DFT results

At the r²SCAN level, PtCuSb (space group F$\bar{4}$3m) shows a lowest ω$_{opt}$(Γ) (< 0 if imaginary) of 134.2 1/cm. According to SCAN, MnIr (space group P4/mmm) ((001)-plane biaxial strain: +2.4%) has a density of electronic states g(E) within roughly 0.4 eV on either side of the Fermi level of 1.012 states/eV per atom, a largest local spin magnetic moment μ$_{spin}$ of 3.119 μ_B, a strain energy E$_s$ of 14.82 meV atom⁻¹ and a mean in-plane stress (negative in compression) of 7.354 GPa. According to GGA-PBEsol, α-ZrSi (space group Pnma) has a unit cell dimension a of 6.948 angstrom, a lattice parameter b of 3.775 angstrom, a c of 5.280 angstrom, a mass density of 5.723 g/cm3, a mean distance to the closest neighbouring atom of 2.589 angstrom and a minimum first-shell distance around Zr of 2.719 angstrom. Experimentally, ZrSi (Pnma) has a = 6.968, b = 3.778, c = 5.291 Å (diffraction, on the paper's own axes) and a density of 5.6 g/cm³. At the r²SCAN level, lisitsynite (KBSi$_2$O$_6$) (ε = +3% along [001], all other strain components zero) shows a strain energy E$_s$ of 5.335 meV atom⁻¹ and a uniaxial stress (tension positive) of 4.667 GPa. At the HSE level, Mn3PtN (space group P-4m2) shows a net magnetic moment μ of 0.00 μ_B/atom. At the r²SCAN level, brannerite-type V$_2$ZnO$_6$ (space group C2/m) (-2.4% strain applied along the [010] axis) shows a maximum distance from V to its first-shell neighbors of 1.824 angstrom. At the optB86b-vdW level, Pt$_6$FeMn (space group P4/mmm) shows an E$_{form}$ of -0.25 eV/atom. At the r²SCAN level, Al$_2$Sc$_3$N$_5$ (space group C2/m) ((100)-plane biaxial strain: +3%) shows a direction-averaged hole mass m$_h$ (harmonic mean) of 0.457 m_0 and a mean in-plane stress (negative in compression) of 13.06 GPa. At the r2SCAN+rVV10 level, Nb$_2$VZr$_2$N$_5$ (space group R3m) (remark: doubtful: it includes the strain energy of another functional's geometry) shows an E$_{form}$ of -1.54 eV/atom. According to GGA-PBEsol, AlGa$_3$N$_4$ (space group R$\bar{3}$m) has a calculated bandgap of 1.28 eV. When AlGa3N4 (alloy, P63mc) is measured, the band gap is 3.95 eV (film, 106 nm, 300 K, spectroscopic ellipsometry). According to vdW-DF-cx, zinc-blende SiC (-0.5% strain applied along the [001] axis) has a direction-averaged hole mass m$_h$ (harmonic mean) of 0.502 m_0, a strain energy E$_s$ of 0.263 meV atom⁻¹ and a uniaxial stress (tension positive) of -1.600 GPa. When unstrained SiC (3C, F-43m) is measured, the hole mass is 0.45 m_e. At the vdW-DF-C09 level, NiIr$_2$ (space group P$\bar{3}$m1) shows a density of electronic states g(E) within roughly 0.2 eV on either side of the Fermi level of 1.348 states/eV per atom and an avg. Fermi velocity v$_F$ of 3.833 10⁵ m/s. According to LDA, Cd$_2$SbBr (space group P3m1) (under 2 GPa pressure) has a density of electronic states g(E) within roughly 0.4 eV on either side of the Fermi level of 0.213 states/eV per atom. According to MACE-MPA-0 (machine-learned potential), TaNbC2 (space group P-6m2) has a K$_0$ of 285 GPa. At the LDA level, Pb$_2$SSe (space group Imma) shows a m$_e$* of 0.16 m_0. At the GGA-PBEsol level, Au$_6$Cs$_4$S$_5$ (space group P31m) ((0001)-plane biaxial strain: +3%) shows a calculated direct band gap of 2.240 eV. According to r²SCAN, Zn3TeO6 (space group R3) (remark: doubtful: it includes the strain energy of another functional's geometry) has an E$_{form}$ of -1.44 eV/atom. At the B3LYP level, zinc-blende AlSb shows a calculated bandgap of 2.49 eV. When AlSb (F-43m) is measured, the band gap is 1.6 eV (300 K). At the GGA-PBE level, SnGeSi$_2$O$_8$ (space group Immm) (applied [001]–[100] shear of +1.5%) shows a direction-averaged hole mass m$_h$ (harmonic mean) of 1.480 m_0, a strain energy E$_s$ of 0.638 meV atom⁻¹ and a shear stress of 1.390 GPa. According to SevenNet-l3i5+D3(BJ) (machine-learned potential), Al$_2$GaB$_3$N$_6$ (space group Cm) (+0.75% strain applied along the [010] axis) has a strain energy E$_s$ of 0.739 meV atom⁻¹ and a uniaxial stress (tension positive) of 3.481 GPa. At the GGA-PBEsol level, Ni$_2$CoPtGe$_2$Si$_2$ (space group Pm) ((010)-plane biaxial strain: -1.5%) shows a mean atomic volume of 13.0 Å^3/atom. According to MACE-MPA-0 (machine-learned potential), V$_3$NbTa$_4$C$_4$ (space group Pm) (remark: without LO-TO splitting) has a highest phonon wavenumber at q = 0 (without LO–TO splitting) of 605 1/cm. According to r²SCAN, an atomically thin sheet of WSe$_2$ (biaxially strained in plane by +0.5%) has an EA of 3.78 eV. At the PET-OMAD-S (machine-learned potential) level, ZnMgO$_2$ (space group Cmmm) ((001)-plane biaxial strain: +1.6%) shows a lowest ω$_{opt}$(Γ) (< 0 if imaginary) of 72.34 1/cm. At the SevenNet-l3i5 (machine-learned potential) level, Hf$_2$SnSrO$_6$ (space group P4/mmm) shows a mean atomic volume of 14.2 Å^3/atom. At the LDA level, AlInSe$_3$ (space group R32) shows a G$_{Hill}$ of 27.87 GPa, an aggregate Young's modulus Y (VRH) of 74.37 GPa, a C$_{11}$ of 121.5 GPa, a C$_{12}$ of 64.01 GPa, a C$_{13}$ of 46.49 GPa and a C$_{33}$ of 118.6 GPa. At the GGA-PBEsol level, HgCaC$_2$O$_6$ (space group R$\bar{3}$) shows a direction-averaged hole mass m$_h$ (harmonic mean) of 1.811 m_0, a G$_{Hill}$ of 21.19 GPa, an aggregate Young's modulus Y (VRH) of 58.56 GPa, a C$_{11}$ of 137.7 GPa and a C$_{12}$ of 91.56 GPa. At the r2SCAN+D3(BJ) level, MoS$_2$ (space group P2$_1$/m) shows a mass density of 4.886 g/cm3, a mean distance to the closest neighbouring atom of 2.405 angstrom, a unit cell dimension a of 5.700 angstrom, a lattice parameter b of 3.208 angstrom, a c of 11.95 angstrom and a conventional unit-cell parameter β of 95.47 degrees. Experiment gives MoS2 (molybdenite, P63/mmc) a density of 4.9982 g/cm³ (299 K, X-ray diffraction). According to PET-OMat-S (machine-learned potential), GaBN2 (space group P3m1) has a mean atomic volume of 8.8 Å^3/atom. According to AM05, TiCo6Ge3Si3 (space group P3m1) has a density of electronic states g(E) within roughly 0.4 eV on either side of the Fermi level of 0.784 states/eV per atom and a largest local spin magnetic moment μ$_{spin}$ of 0.000 μ_B. At the GGA-PBE level, Ru3PtIrSi5 (space group P4mm, tetragonal) shows a mean atomic volume of 13.3 Å^3/atom. According to PET-OMAD-S (machine-learned potential), Ru$_2$MoNb (space group P4/mmm) ((100)-plane biaxial strain: -0.75%) has a mean atomic volume of 14.8 Å^3/atom.